Computed values

| Crystal | Symmetry | Method | Formation energy from the elements [eV atom⁻¹] | lab value |
|---|---|---|---|---|
| Zr4C2BiS | #187 | r2SCAN | -1.15 | - |
| L12 ytterbium trialuminide | - | r2SCAN | -0.39 | formation enthalpy = -130 kJ/mol (powder, direct calorimetry) |
| Ba4YSn3O12 | Im-3m | r2SCAN | -2.62 | - |
| CaSc5In6 | #71 | r2SCAN | -0.50 | - |
| RbNaSr2Br6 | #146 | r2SCAN+rVV10 | -2.17 | - |
| C4H14CuK2N6O8 | #14 | r2SCAN+rVV10 | -0.85 | - |
| Zr4Co7Ge6 | Im-3m | r2SCAN | -0.54 | - |
| NH4Eu(SO4)2 | #14 | r2SCAN+rVV10 | -1.61 | - |